Simulation summary

With r2SCAN, we obtain for Sr2AgRuO6 (R3) an E_f of -1.73 eV per atom. Calculations on Sr4Fe3InO12 (Im-3m) with r2SCAN yield an average spin moment per Fe atom including induced moments of 3.65 Bohr magnetons. Calculations on C8H8Br4 (P2_1/c) with r2SCAN+rVV10 shifted to the HSE06 gap yield a refractive index n_b at 589 nm of 1.80, a refractive index at 14° from [001] at a wavelength of 589 nm of 1.82 and a refractive index at 589 nm in a direction 52° from the a axis of 1.99. With r2SCAN+rVV10, we obtain for AgSnTe3 (C2/m) a (ρλ)_max (worst transport axis) of 294 ×10⁻¹⁶ Ω m². Calculations on NaInCl3 (R3) with r2SCAN+rVV10 yield an average electron effective mass of 2.00 m_e. With r2SCAN, we obtain for Ag2MgZr2F14 (C2/m) a nearest-neighbour Mg–F distance of 1.99 Å, a nearest-neighbour Zr–F distance of 2.00 Å and a nearest-neighbour Ag–F distance of 2.02 Å. Calculations on hcp Tm (P6_3/mmc) with r2SCAN yield an ε″ (interband, 3 eV) of 14 and an ε″ (interband, 5 eV) of 3.1. Calculations on VMn3Rh4 (Pmmm) with r2SCAN yield a free-carrier plasma frequency of 3.56 eV, an RMS Fermi velocity of 3.98 ×10⁵ m/s, a ρ_0 × λ of 17.4 ×10⁻¹⁶ Ω m², a lowest free-carrier plasma energy of 2.73 eV, a plasma frequency along the direction where it is highest of 4.00 eV and a ρ × λ (best axis) of 13.9 ×10⁻¹⁶ Ω m². With r2SCAN, we obtain for Ca3Ta2O8 (Cmce) a bulk modulus of 87 GPa. Calculations on SrMn6O12 (C2/m) with r2SCAN+U yield an E_f of -2.10 eV per atom. With r2SCAN+SOC, we obtain for RbCuPdSe5 (P2_1/m) a valence-band spin splitting Δ_v of 0.00 meV, a valence-band linear Rashba/Dresselhaus spin-splitting coefficient of 0.00 eV Å, a spin-orbit-induced spin splitting in the conduction band of 0.00 meV and a k-linear conduction-band spin-splitting coefficient of 0.00 eV Å. With r2SCAN, we obtain for Fe3Al (Pm-3n) a relative change in magnetic moment per unit volumetric strain, (dM/M)/(dV/V) of 0.69 and a bulk modulus of elasticity of 144 GPa. In the lab, Fe3Al (Fm-3m) shows a bulk modulus of 144 GPa (single crystal, single-crystal elastic constants). With r2SCAN, we obtain for LiRuO2 (Pnnm) an ε″ (interband, 3 eV) of 5.2 and an ε″ (interband, 5 eV) of 2.9. Calculations on RbCuPuCl5 (C2/c) with r2SCAN+rVV10 yield an effective mass m_n* for electrons 9° away from the c axis of 11 m_e, an electron effective mass along the b axis of 14 m_e and an effective electron mass at 9° to the a* axis of 25 m_e. Calculations on Cs2VPoSe2 (C2/m) with r2SCAN+rVV10 yield a magnitude of the spin contribution to the vanadium magnetic moment in the presence of SOC of 0.58 Bohr magnetons. Calculations on TiTaGaC (P-6m2) with r2SCAN yield a R at λ = 450 nm of 49 %, a R at λ = 550 nm of 45 %, a R at λ = 633 nm of 49 % and a R at λ = 650 nm of 49 %. Calculations on MgHf2Ni2 (P4/mbm) with r2SCAN yield a closest Ni–Ni contact distance of 2.60 Å, a nearest-neighbour Hf–Ni distance of 2.65 Å and a nearest-neighbour Mg–Ni distance of 2.86 Å. Calculations on Mg2SnNb2O8 (C2/c) with r2SCAN yield a m_e* (DOS) of 23 m_e, a N_c at room temperature of 2.8e+21 cm⁻³, an energy separation to the next conduction band of 0.00 eV, a hole effective mass of 5.3 m_e, a valence band DOS mass of 6.3 m_e and a valence band effective density of states N_v at room temperature of 4e+20 cm⁻³. With r2SCAN, we obtain for Ti3NbAl2 (P-3m1) a theoretical band gap E_g of 0.00 eV. Calculations on ordered MgIn0.25Ga3.75 (P4/mmm) with r2SCAN yield a bare conduction-electron plasma energy E_p of 8.53 eV, a smallest eigenvalue of the unscreened plasma frequency tensor of 7.88 eV, a first (lowest) plasmon energy of 13.46 eV, a plasmonic FOM (−Re ε/Im ε) at 633 nm of 2.4, a fraction of incident sunlight absorbed by an opaque specimen of 10 % and a T_vis of a 10 nm film of 10 %. With r2SCAN, we obtain for Ca2Zn5Al (Cmcm) an absorption cross section per particle volume (C_abs/V) for a small sphere immersed in water, 400 to 700 nm of 23 μm²/μm³ and an absorption cross section per particle volume (C_abs/V) for a small sphere immersed in water, 700 to 1350 nm of 3.6 μm²/μm³. Calculations on Ni5Ga2Sn (I4/mmm) with r2SCAN yield a CIELAB lightness of 80, a CIELAB a* (+ red, − green) of -1, a b* coordinate in CIELAB colour space of 14 and a metric chroma C*_ab of 14. With r2SCAN, we obtain for Sc2NiAl (Pmm2) an ε″ (interband, 0.5 eV) of 49, an ε″ (interband, 0.75 eV) of 37, an ε″ (interband, 1 eV) of 19, an ε″ (interband, 1.25 eV) of 18, an ε″ (interband, 1.5 eV) of 21 and an ε″ (interband, 2 eV) of 15. With r2SCAN+U, we obtain for Tl2Ni2TeO6 (C2/m) a nearest-neighbour Te–O distance of 1.95 Å, a nearest-neighbour Ni–O distance of 2.10 Å and a nearest-neighbour Tl–O distance of 2.79 Å. Calculations on Co3Ir2 (C2/m) with r2SCAN yield a theoretical band gap E_g of 0.00 eV. Calculations on Sr3CrSn2O9 (C2/m) with r2SCAN+U yield an effective hole mass parallel to b of 5.0 m_e, an effective mass of holes at 3° to the c-axis of 6.1 m_e and a m* of holes at 3° from the normal to (100) of 14 m_e. With r2SCAN, we obtain for Nb5Ge2As (I4/mcm) an As quadrupolar coupling constant C_Q (absolute value) of 47.1 MHz and a highest NQR transition frequency for As of 23.6 MHz. With r2SCAN shifted to the HSE06 gap, we obtain for Li2AgNpO6 (C2/m) (remark: Its Ag is formally divalent, but has no moment here. Opposed spins weren't tried, and may lie lower and have a far wider gap, so this state and its values may be false) a static index of refraction (electronic only) of 2.40, an electronic part of the relative permittivity (ε_el) of 5.74, a RI at 589 nm of 2.74, a long-wavelength refractive-index anisotropy of 0.393, a Δn at 589 nm of 0.674 and a photon energy at which the direct absorption coefficient reaches 1 μm⁻¹ of 2.01 eV. Calculations on Sc2HfIr (Cmcm) with r2SCAN yield an average Bader volume per Sc atom of 12.7 Å^3, an average Bader volume per Hf atom of 26.1 Å^3 and an average Bader volume per Ir atom of 32.4 Å^3. Calculations on NdPuZn2Sb2O2 (P4mm) with r2SCAN yield a nearest-neighbour Pu–O distance of 2.34 Å, a nearest-neighbour Nd–O distance of 2.39 Å and a nearest-neighbour Zn–Sb distance of 2.70 Å. With r2SCAN+rVV10 shifted to the HSE06 gap, we obtain for Na4CeAc3S8 (R-3m) a static index of refraction (electronic only) of 2.02, an electronic part of the relative permittivity (ε_el) of 4.08, a RI at 589 nm of 2.07, a long-wavelength refractive-index anisotropy of 0.085, a Δn at 589 nm of 0.094 and an Abbe number V_d of 29. With r2SCAN, we obtain for Zr4Ru7As6 (Im-3m) a nearest-neighbour Ru–As distance of 2.53 Å and a nearest-neighbour Zr–Ru distance of 2.88 Å.